Computed values

* Ga2AsSe (P4/mmm): r2SCAN+rVV10 energy of formation -0.28 eV per atom
* LaMgCu2 (P63/mmc): r2SCAN energy of formation -0.15 eV per atom
* RuGa2 (Fddd): r2SCAN+rVV10 energy of formation -0.46 eV per atom [experiment: formation enthalpy -123 kJ/mol, or -0.425 eV per atom (give or take 0.017, by direct synthesis calorimetry)]
* Hf3ZrC2 (R-3m): r2SCAN energy of formation -0.73 eV per atom
* Cu16Zn7SnSi8S32 (Cm): r2SCANh energy of formation -0.69 eV per atom
* CuZn2AlSe4 (I-42m): r2SCAN+rVV10 energy of formation -0.78 eV per atom
* CuCrP2S6 (C2/c): r2SCAN+rVV10 energy of formation -0.49 eV per atom
* LuMoO4 (P-1): r2SCAN energy of formation -2.83 eV per atom